compound, symmetry, system, experimental value, functional, remark, result
trigonal Lu2Bi2AsCl, "P3m1, #156", -, -, r²SCAN+D3(BJ), -, lattice constant a 3.858 Å; lattice constant c 26.18 Å; density 8.640 g/cm³; mean distance to the nearest neighbour 2.929 Å
tetragonal Pb2HfTiO6, "I4mm, #107", external pressure of 5 GPa, -, DFT (r2SCAN), -, lattice constant a 5.634 Å; lattice constant c 8.132 Å; density 9.477 g/cm³; mean distance to the nearest neighbour 2.051 Å
monoclinic HfNb2TiC4, "C2/m, #12", -, -, DFT-PBEsol, -, lattice constant a 10.45 Å; lattice constant b 3.148 Å; lattice constant c 5.450 Å; density 8.656 g/cm³; mean distance to the nearest neighbour 2.201 Å; β of the conventional cell 99.97 °
triclinic AgBiV4O12, "P-1, #2", -, -, DFT-PBE, -, lattice constant a 5.670 Å; lattice constant b 7.287 Å; lattice constant c 7.311 Å; density 4.196 g/cm³; mean distance to the nearest neighbour 1.792 Å; shortest distance from V to its first shell of neighbours 1.629 Å
orthorhombic ZrSi2O6, "C222, #21", external pressure of 2 GPa, -, DFT-PBEsol, -, lattice constant a 5.157 Å; lattice constant b 9.829 Å; lattice constant c 5.983 Å; density 2.666 g/cm³; mean distance to the nearest neighbour 1.653 Å; mean distance from the Zr site to its 4 nearest neighbours 1.940 Å
monoclinic CsAuBr2Cl, "Cm, #8", external pressure of 1 GPa, -, DFT-PBEsol, -, lattice constant a 10.53 Å; lattice constant b 10.62 Å; lattice constant c 7.555 Å; density 5.754 g/cm³; mean distance to the nearest neighbour 2.681 Å; shortest distance from Cl to its first shell of neighbours 2.339 Å
monoclinic V11CoB8, "P2/m, #10", -, -, DFT-PBE, -, lattice constant a 5.692 Å; lattice constant b 3.026 Å; lattice constant c 11.37 Å; β of the conventional cell 90.00 °
trigonal Na6Ti2VF18, "P-3m1, #164", -, -, PBE+U, -, lattice constant a 9.694 Å; lattice constant c 4.699 Å
orthorhombic ordered Si0.25Ge0.75O2, "Immm, #71", external pressure of 3 GPa, -, DFT-PBEsol, -, lattice constant a 5.663 Å; lattice constant b 6.136 Å; lattice constant c 6.156 Å; density 5.806 g/cm³; mean distance to the nearest neighbour 1.825 Å; shortest distance from O to its first shell of neighbours 1.784 Å
orthorhombic SrCo2O3, "Cmmm, #65", ferromagnetic, -, DFT-PBE, -, lattice constant a 3.845 Å; lattice constant b 11.37 Å; lattice constant c 3.677 Å; density 5.237 g/cm³; mean distance to the nearest neighbour 1.996 Å
CdZnTe2, P3m1, +0.8% uniaxial strain along [1-100], -, DFT-PBEsol, -, lattice constant a 4.445 Å; lattice constant c 7.313 Å; density 5.779 g/cm³; mean distance to the nearest neighbour 2.680 Å; shortest distance from Cd to its first shell of neighbours 2.776 Å; longest distance from Cd to its first shell of neighbours 2.801 Å
hexagonal TiZn2, "P63/mmc, #194", -, "a = 5.064, c = 8.21 Å (MgZn2 type (C14), X-ray diffraction)", DFT-PBE, -, lattice constant a 5.079 Å; lattice constant c 8.170 Å; density 6.501 g/cm³; mean distance to the nearest neighbour 2.636 Å
wurtzite gallium arsenide, "P63mc, #186", -, "a = 3.989, c = 6.564 Å (powder); GaAs (cubic, F-43m): density = 5.31 g/cm³ (298 K)", DFT (r2SCAN), -, lattice constant a 3.994 Å; lattice constant c 6.587 Å; density 5.279 g/cm³; mean distance to the nearest neighbour 2.451 Å
CsRbPb2I6, P4/mmm, -, -, DFT-PBEsol, -, lattice constant a 6.255 Å; lattice constant c 12.51 Å; density 4.730 g/cm³; mean distance to the nearest neighbour 3.384 Å
GeS, R3m, -3% biaxial strain in the (0001) plane, unstrained GeS (amorphous): density = 3.31 g/cm³ (freshly precipitated powder), DFT-PBEsol, -, lattice constant a 3.646 Å; density 4.673 g/cm³; mean distance to the nearest neighbour 2.520 Å; shortest distance from S to its first shell of neighbours 2.520 Å
rhombohedral ScNbC2, "R-3m, #166", -0.5% biaxial strain parallel to (0001), -, DFT-PBEsol, -, lattice constant a 3.160 Å; lattice constant c 15.83 Å; density 5.892 g/cm³; mean distance to the nearest neighbour 2.231 Å; shortest distance from C to its first shell of neighbours 2.210 Å; longest distance from C to its first shell of neighbours 2.293 Å
monoclinic MnCoFe2, "C2/m, #12", -, -, DFT-PBEsol, doubtful, lattice constant a 8.123 Å; lattice constant b 2.430 Å; lattice constant c 4.236 Å; density 9.092 g/cm³; mean distance to the nearest neighbour 2.430 Å; β of the conventional cell 99.76 °
orthorhombic Co3Pd, "Imm2, #44", ferromagnetic, -, DFT-PBEsol, -, lattice constant a 2.568 Å; lattice constant b 8.193 Å; lattice constant c 4.393 Å; density 10.18 g/cm³; mean distance to the nearest neighbour 2.481 Å
macedonite (lead titanate), -, -1% biaxial strain parallel to (001), "unstrained PbTiO3 (perovskite, P4mm): density = 8.014 g/cm³ (from unit-cell volume); unstrained PbTiO3 (tetragonal perovskite, P4mm): a = 3.902, c = 4.143 Å", DFT-PBEsol, -, lattice constant a 3.830 Å; lattice constant c 4.367 Å; density 7.857 g/cm³; mean distance to the nearest neighbour 1.987 Å; shortest distance from O to its first shell of neighbours 1.762 Å; longest distance from O to its first shell of neighbours 1.960 Å
orthorhombic InAlPSb, "Pmm2, #25", -, -, DFT-PBE, -, lattice constant a 4.245 Å; lattice constant b 4.315 Å; lattice constant c 6.073 Å; density 4.397 g/cm³; mean distance to the nearest neighbour 2.547 Å; shortest distance from Sb to its first shell of neighbours 2.655 Å
monoclinic Ti3W3C5, "Cm, #8", +0.8% biaxial strain parallel to (001), -, DFT-PBEsol, -, lattice constant a 5.298 Å; lattice constant b 9.162 Å; lattice constant c 5.262 Å; density 10.43 g/cm³; mean distance to the nearest neighbour 2.065 Å; shortest distance from C to its first shell of neighbours 2.022 Å
monoclinic ordered NiGe0.5Si0.5, "P21/m, #11", +2.4% [100] uniaxial strain, -, DFT-PBEsol, -, lattice constant a 5.352 Å; lattice constant b 3.329 Å; lattice constant c 5.642 Å; density 7.206 g/cm³; mean distance to the nearest neighbour 2.300 Å; shortest distance from Ge to its first shell of neighbours 2.335 Å
tetragonal gold(I) bromide, "I41/amd, #141", external pressure of 4 GPa, "AuBr (I41/amd) at ambient pressure: a = 6.94, c = 9.252 Å (diffraction); AuBr (phase not stated) at ambient pressure: density = 7.9 g/cm³", DFT-PBE, -, lattice constant a 6.740 Å; density 8.849 g/cm³; change in volume -20.38 %
monoclinic ordered Hf0.4Zr0.6Se2, "C2/m, #12", +1.5% [010] uniaxial strain, -, DFT-PBE, -, lattice constant a 12.54 Å; lattice constant b 5.077 Å; lattice constant c 11.88 Å; density 7.023 g/cm³; mean distance to the nearest neighbour 2.685 Å; shortest distance from Hf to its first shell of neighbours 2.661 Å